Calculated properties

DFT-LDA gives Ir₂MoTiY (I4̄m2, tetragonal) (remark: doubtful: it includes the strain energy of another functional's geometry) an energy of formation of -0.5 eV per atom.
DFT (PBEsol) predicts that AgScTe₂ (R3m, rhombohedral) has a volume of 28 Å³ per atom.
WC predicts that LiFe2Si (Fm-3m) has a net moment of 0.6 μB per atom.
LAK predicts that Li3VTe4 (P-43m) has a hole mass (harmonic mean over directions) of 1.139 m_e.
HSE06 hybrid DFT predicts that CsCl-type InPd ((111) in-plane biaxial strain of -1%) has a lowest optical phonon at the zone centre (negative if imaginary) of 133.5 cm⁻¹.
HISS gives Al₂InNAs₂ (Cm, monoclinic) a volume of 19 Å³ per atom.
RS-DDH+SOC predicts that TiHfPb₂O₆ (Imm2, orthorhombic) has a computed smallest direct gap of 3.145 eV.
DFT (PBEsol) predicts that La₃KCs₂TeSe₅ (Cm, monoclinic) has a bulk modulus of 32 GPa.
HSE06 hybrid DFT predicts that WRu3N4 (P3m1) (on the lattice of WMo3N4) has a density of states within about 0.2 eV of the Fermi level of 0.288 states/eV per atom.
GW (G0W0@r2SCAN) predicts that Zn₃Cd₃Se₂Te₄ (Cm, monoclinic) has a computed smallest direct gap of 1.405 eV.
TASK predicts that Mo₃TaTi₂ (P3m1, trigonal) has a density of states within about 0.2 eV of the Fermi level of 0.948 states/eV per atom.
SCAN+rVV10 predicts that LaBrI₂ (P2₁/m, monoclinic) (remark: doubtful) has a hole mass (harmonic mean over directions) of 0.732 m_e.
PET-MAD-S 1.6 (machine-learned potential) gives AuSrP (P6̄m2, hexagonal) (remark: without LO-TO splitting) a top optical phonon of 209 cm⁻¹.
r2SCAN+SOC predicts that CdZn₂W₃Ge₆ (Fmmm, orthorhombic) has a density of states within about 0.4 eV of the Fermi level of 0.571 states/eV per atom.
HSE06 hybrid DFT predicts that CuMoTiHf (P4mm, tetragonal) (fixed HfTiMoPd cell) has a density of states within about 0.2 eV of the Fermi level of 0.666 states/eV per atom and a mean Fermi velocity of 4.545 10⁵ m/s.
HSE06 hybrid DFT predicts that SnSi4 (C2/m) has a computed band gap of 0.7 eV.
DFT (PBEsol) predicts that ReB2-type RuB₂ (P6₃/mmc, hexagonal) has a density of states within about 0.2 eV of the Fermi level of 0.350 states/eV per atom.
PBEsol+D3(BJ) predicts that AlGa₂P₂As (P3m1, trigonal) (remark: without LO-TO splitting) has a top optical phonon of 448 cm⁻¹.
HSE06 hybrid DFT gives RhYP (P6̄2m, hexagonal) a density of states within about 0.2 eV of the Fermi level of 0.491 states/eV per atom.
r2SCAN+SOC predicts that Al₃Ga₂InSb₆ (P3m1, trigonal) has a volume of 30 Å³ per atom.
r2SCAN+rVV10 predicts that GaIn₅Rh₄Ru₂ (I4mm, tetragonal) (+3% [110] uniaxial strain, lateral dimensions fixed) has a density of states within about 0.4 eV of the Fermi level of 0.395 states/eV per atom, an energy relative to the unstrained cell of 11.03 meV/atom and a uniaxial stress, positive in tension of 7.213 GPa.
MACE-MPA-0 (machine-learned potential) gives VW2S4 (C2/m) a shear modulus (Hill average) of 71.42 GPa, a Young's modulus (Hill average) of 174.9 GPa, a highest zone-centre vibration of the computed cell of 369.1 cm⁻¹, a Poisson's ratio (Hill average) of 0.224, a longitudinal speed of sound in a polycrystal of 4.968 km/s and a transverse speed of sound in a polycrystal of 2.961 km/s.
HSE06 hybrid DFT gives GaAlO2 (R-3m) (+2.4% uniaxial strain along [1-100], other dimensions held) an energy relative to the unstrained cell of 6.342 meV/atom and a uniaxial stress, positive in tension of 8.024 GPa.
optB88-vdW predicts that Al₄In₃P₄As₃ (R3m, rhombohedral) (at 4 gigapascals) has a computed band gap of 0.8 eV.
PET-OMAD-S (machine-learned potential) predicts that Ga₃InAs₂Sb₂ (Amm2, orthorhombic) (remark: without LO-TO splitting) has a top optical phonon of 227 cm⁻¹.
HSE06 hybrid DFT gives CdMgO₂ (R3̄m, rhombohedral) a computed band gap of 2.9 eV.
HSE06 hybrid DFT gives PtIr₃ (R3̄m, rhombohedral) a density of states within about 0.2 eV of the Fermi level of 0.742 states/eV per atom and a mean Fermi velocity of 7.037 10⁵ m/s.
DD-RSH-CAM predicts that tetragonal perovskite HfSrO₃ has a computed smallest direct gap of 7.044 eV. Measurements on HfSrO3 (Pnma) find a band gap of 6.1 eV (film, spectroscopic ellipsometry).
HSE06 hybrid DFT gives Ga₃P₂Sb (Cm, monoclinic) a volume of 23 Å³ per atom.
DFT (PBEsol) gives BaSrMg4In2Ga2 (Amm2) a density of states within about 0.2 eV of the Fermi level of 0.520 states/eV per atom.
HSE06 hybrid DFT gives CaMgPb (Pnma) a density of states within about 0.4 eV of the Fermi level of 0.107 states/eV per atom.
DFT (PBEsol) predicts that ThCs₂Br₅I (I4mm, tetragonal) (+0.8% strain applied along the [100] axis) has an energy relative to the unstrained cell of 0.101 meV/atom and a uniaxial stress, positive in tension of 0.099 GPa.